First-principles data

Formula, Space group, Case, Method, Remark, Result, measured
B3 magnesium oxide, -, -, DFT (r2SCAN), without LO-TO splitting, ω_max(Γ) 509 cm-1, "MgO (rocksalt, Fm-3m): highest zone-centre phonon = 396.5 cm⁻¹ (single crystal, 295 K, infrared reflectance)"
Cu2MgGeTe4, "I-42m, No. 121", -, r²SCAN+rVV10, -, ΔHf -0.31 eV per atom, -
Zn3BeS4, "R3m, No. 160", "temperature: 600, carriers: electrons, doping: 19", r²SCAN's bands with HSE06's correction to the gap (with spin-orbit coupling), -, bandgap calculated with spin–orbit coupling (SOC) 3.86 eV, -
Cu3TaSe4 (copper tantalum selenide), "I-42m, No. 121", -, DD-r²SCANH with spin-orbit coupling, -, DD-r2SCANH minimum direct gap minus fundamental gap 0.25 eV, -